How well do first-principles methods describe C4H6CuN6S2 (P21/c)?

Volume. Calculations give 10.79 Å³/atom with r²SCAN+rVV10. In the lab it is 11.22 Å³/atom (150 K, diffraction).